YSc2GaN4 (#160), fixed YSc2InN4 cell / r²SCAN (remark: without LO-TO splitting) / highest optical phonon frequency at Γ 600 cm^-1
2H-copper(I) aluminate (#194), (0001) in-plane biaxial strain of -2.4% / HSE06+D3(BJ) / calculated energy gap 3.36 eV
PtPdSi2 (P21/m) / LDA (remark: doubtful: it includes the strain energy of another functional's geometry) / ΔE_f -0.67 eV/atom
disodium molybdate (Na2MoO4) (#63) / r²SCAN / calculated energy gap 4.80 eV [measured: Na2MoO4 (Fd-3m): optical gap = 4.57 eV (absorption edge from [F(R)hv]^2 plot, UV-Vis diffuse reflectance)]
palladium(II) metaarsenate (PdAs2O6) (#162) / LDA (remark: doubtful: it includes the strain energy of another functional's geometry) / ΔE_f -1.17 eV/atom
WTiO4 (#31) / r²SCAN / lattice constant a 2.856 Å / b 9.551 Å / c-axis lattice parameter 4.778 Å / ρ_calc 7.537 g/cc / average nearest-neighbor distance 1.943 Å / smallest first-neighbour distance of titanium 1.897 Å
PtNi3GeSi3 (#6), +3% uniaxial strain parallel to [001] / PBE / lattice constant a 5.292 Å / b 3.417 Å / c-axis lattice parameter 6.001 Å / ρ_calc 8.080 g/cc / average nearest-neighbor distance 2.350 Å / smallest first-neighbour distance of germanium 2.333 Å
HfNbAlC (#187) / PBE / electronic density of states near the Fermi level (within about 0.4 eV) 0.369 states/eV per atom
Zn7S5Se2 (I-4m2) / SevenNet-l3i5+D3(BJ) (machine-learned potential) / average volume per atom 20.4 Å³ per atom
strontium hafnium selenide (SrHfSe3) (#99) / SevenNet-l3i5+D3(BJ) (machine-learned potential) / ΔE_f -1.47 eV/atom
Ca2CrO4 (#139), (001) in-plane biaxial strain of -1.5% / PBE / electronic density of states near the Fermi level (within about 0.2 eV) 0.311 states/eV per atom / spin polarization around the Fermi energy 87.47 % / maximum local spin moment 1.715 Bohr magnetons / energy difference ΔE with respect to the unstrained lattice 5.202 meV atom⁻¹ / average in-plane stress (tensile positive) -4.777 GPa
Sn7Si3 (Imm2), +1% biaxial strain in the (001) plane / r²SCAN+SOC / electronic density of states near the Fermi level (within about 0.2 eV) 0.483 states/eV per atom
GeBi2S2Te2 (R3m), at 1 GPa / rVV10 / lattice constant a 4.176 Å / c-axis lattice parameter 39.33 Å / ρ_calc 6.792 g/cc / average nearest-neighbor distance 2.883 Å / smallest first-neighbour distance of tellurium 3.114 Å / first-shell Te bond distance (max.) 3.157 Å
anti-Ruddlesden-Popper Ca4Sb2O (#139), (001) in-plane biaxial strain of -1% / PET-OMat-S (machine-learned potential) / min. optical phonon freq. at Γ (imag. as negative) 34.68 cm^-1
CdCuPb2O4 (#107) / r²SCAN+rVV10 / ΔE_f -0.96 eV/atom
L11 CoPt (R-3m) / PBE / ΔE_f -0.03 eV/atom [measured: CoPt (P4/mmm): formation enthalpy = -25 kJ/mol, or -0.13 eV/atom (thermochemical compilation)]